Computed values

α-alumina [#167] by PBE0 → calculated band gap 8.91 eV; vs measured: band gap = 8.8 eV
AlNaP2S6 [#43] by HSE → calculated band gap 3.71 eV
ZnCdGe2P4 [#82] by r2SCANh → calculated band gap 1.88 eV
Mg3N2 (magnesium nitride) [#224] by r²SCAN → calculated band gap 1.63 eV; vs measured: Mg3N2 (Ia-3): band gap = 2.8 eV
Bi4Te5S [R-3m] by HSE06+D3 → calculated band gap 0.48 eV
V2ZrCaO8 [#119] by DD-RSH-CAM with spin-orbit coupling → calculated band gap 5.35 eV
K2CO3 (potassium carbonate) [#194] by DD-r2SCANH → calculated band gap 8.10 eV
CuPS [#62] by r2SCAN+rVV10 → calculated band gap 0.00 eV
GaLiSi [#216] by HSEsol → calculated band gap 0.44 eV
SrNb2O6 (strontium metaniobate) [#62] by G0W0 with spin-orbit coupling → calculated band gap 4.77 eV; vs measured: SrNb2O6 (P21/c): band gap = 4.18 eV (powder, UV-vis diffuse reflectance absorption edge)
double perovskite Cs2NaScCl6 [Fm-3m] by HSE → calculated band gap 5.54 eV
In2TeS2 [Cc] by HSE → calculated band gap 1.00 eV
BiCa2H [#129] by HSE → calculated band gap 0.85 eV
SnK2Te3 [#64] by HSE → calculated band gap 1.64 eV
MoBiAsO6 [#5] by HSE → calculated band gap 3.34 eV
BiK3O4 [#2] by HSE → calculated band gap 2.92 eV
SnInS3 [#148] by HSE → calculated band gap 1.10 eV
Tl2Cd2TeO6 [C2/m] by HSE → calculated band gap 2.23 eV
Zn4Se3S [P-43m] by HSE → calculated band gap 2.51 eV
AlInCu2Se2S2 [#1] by r²SCAN → calculated band gap 0.92 eV
Ag2B2SeS3 [#5] by TASK → calculated band gap 2.70 eV
Ba2Sc2O5 [Pbam] by DD-RSH-CAM with spin-orbit coupling → calculated band gap 5.43 eV
zinc blende ZnPo by HSEsol (remark: without spin-orbit coupling) → calculated band gap 0.45 eV
alpha-cesium monoantimonide [#19] by HSE → calculated band gap 1.11 eV; vs measured: band gap = 0.8 eV